DFT results

With PET-OMat-S (machine-learned potential), we obtain for RhCo2 (C2/m) ([010] axis strained uniaxially by -1%) a cell volume per atom of 12.0 Å^3/atom.
Calculations on In2BSb3 (P-3m1) (biaxially strained by +2% in the (11-20) plane) with PET-OMAD-S (machine-learned potential) yield a cell volume per atom of 23.7 Å^3/atom.
With MACE-MPA-0 (machine-learned potential), we obtain for anti-Ruddlesden-Popper Ca4Sb2O (I4/mmm) a cell volume per atom of 26.3 Å^3/atom. Measurements on Ca4Sb2O (I4/mmm) find a volume of 25.53 Å³/atom (diffraction).
Calculations on GeBiSb3S7 (P3m1) (at 1 gigapascals) with r2SCAN+rVV10 yield a cell volume per atom of 23.3 Å^3/atom.
With GGA-PBEsol, we obtain for SnCd2SeTe2 (P-3m1) a cell volume per atom of 26.4 Å^3/atom.
With GGA-PBE, we obtain for SrZrPt2Bi2 (R3m) (biaxially strained by +1.5% in the (0001) plane) a cell volume per atom of 27.2 Å^3/atom.
With GGA-PBEsol, we obtain for In3PAs2 (Cmc21) a cell volume per atom of 27.2 Å^3/atom.
Calculations on IrCu3 (Cmmm) (at 12 gigapascals) with GGA-PBEsol yield a cell volume per atom of 11.8 Å^3/atom.
With rigid-ion Morse (force field), we obtain for ordered Ba0.5Sr0.5TiO3 (R3m) (remark: doubtful) a cell volume per atom of 12.5 Å^3/atom.
With vdW-DF, we obtain for Hf2WS3Te3 (Cm) a cell volume per atom of 26.7 Å^3/atom.
Calculations on ordered ZnSe0.75Te0.25 (Cm) ([010] axis strained uniaxially by +1%) with Stillinger-Weber (force field) yield a cell volume per atom of 24.4 Å^3/atom.
Calculations on TiCoSi (P-62m) with GGA-PBEsol yield a cell volume per atom of 12.6 Å^3/atom.